With PET-OMAD-S (machine-learned potential), we obtain for AgSn2 in Fm-3m (biaxially strained by -0.8% in the (111) plane) an energy relative to the unstrained cell of -0.187 meV/atom and a mean in-plane stress, positive in tension of 0.070 GPa. Calculations on Al2NP in R3m (biaxially strained by -3.6% in the (0001) plane) with r2SCAN+D3(BJ) yield a strain normal to the (0001) plane of 1.717 %. Calculations on lithium triniobate in C2/c with DFT-r2SCAN yield a mean electronic relative permittivity of 5.193 and a long-wavelength refractive index (mean over directions) of 2.279. Calculations on ordered HfIn0.5Ga0.5 in P4/mmm with r2SCAN-L yield a density of states within about 0.2 eV of the Fermi level of 0.648 states/eV per atom. Calculations on ordered CdTe0.25Se0.75 in P-43m with DFT-r2SCAN yield a mean lattice thermal conductivity at 300 K of 5.383 W/(m K) and a mean lattice thermal conductivity at 300 K with a single isotope of each element of 5.471 W/(m K). Calculations on ordered Mg0.75Hg0.25O in P4/mmm with DFT-r2SCAN yield a density of states within about 0.2 eV of the Fermi level of 0.041 states/eV per atom. With MACE-MPA-0 (machine-learned potential), we obtain for BaCa2Zn in P4/mmm (remark: without LO-TO splitting) a top optical phonon of 150 cm-1. With DFT-HSE06, we obtain for Cd4MgSe2Te3 in Imm2 (remark: without LO-TO splitting) a top optical phonon of 282 cm-1. Calculations on BaCaIrAgN in Imma (biaxially strained by +1% in the (001) plane) with DFT-r2SCAN (remark: without LO-TO splitting) yield a top optical phonon of 797 cm-1. With DFT-r2SCAN, we obtain for Sb2SO6 in C2/c (biaxially strained by -1.5% in the (010) plane) a calculated band gap of 3.59 eV. Calculations on SrHOI in P63mc with DFT-r2SCAN yield a lattice constant a of 4.277 Å, a lattice constant c of 11.51 Å, a density of 4.216 g/cm³, a mean distance to the nearest neighbour of 1.895 Å, a shortest distance from I to its first shell of neighbours of 3.107 Å and a longest distance from I to its first shell of neighbours of 3.811 Å. Calculations on Mo2Al in Fmmm with DFT-PBEsol yield a calculated band gap of 0.00 eV. Calculations on Hf3ZrV2N6 in P-6m2 with MS-PBEl yield an energy of formation of -1.30 eV/atom. Calculations on Be2ZnCd3Te6 in P1 with SevenNet-0 (machine-learned potential) yield a shear modulus (Hill average) of 12.38 GPa, a Young's modulus (Hill average) of 33.71 GPa, a highest zone-centre vibration of the computed cell of 415.8 cm⁻¹, an energy of mixing from BeCd2Te3 and BeZn2Te3 in the Cc structure of 2.369 meV/atom, a Poisson's ratio (Hill average) of 0.361 and a longitudinal speed of sound in a polycrystal of 3.225 km/s. In the lab, NbP (non-centrosymmetric tetragonal, I41md) shows a band gap of 0 eV (metallic, no gap). Calculations on niobium monophosphide in Cmcm with DFT-HSE06 yield a calculated band gap of 0.00 eV. Calculations on V4AuAlC2 in P-6m2 with DFT-r2SCAN yield a resistivity from phonons at 300 K (in the basal plane) of 20.45 μΩ cm, a resistivity from phonons at 300 K (along c) of 63.28 μΩ cm, an electron-phonon coupling constant λ of 0.258 and an electrons' mean free path at 300 K of 6.830 nm.